Ca2ZrPbO6 (P4/mmm) | HSE06@PBE | computed bandgap energy 3.7 eV
hcp Ru (P63/mmc), at 4 GPa | revTPSS | cell volume per atom 13 Å^3/atom; vs measured: Ru (P63/mmc) at ambient pressure: volume 13.55 Å³/atom (diffraction)
tantalum titanium germanide TaTiGe2 (Pmmn), lattice fixed to that of HfTiGe2 | SCAN | DOS near EF (about ±0.4 eV) 0.467 states/eV per atom
niobium phosphide Nb3P (I-42m), under 5 GPa | PBEsol | cell volume per atom 16 Å^3/atom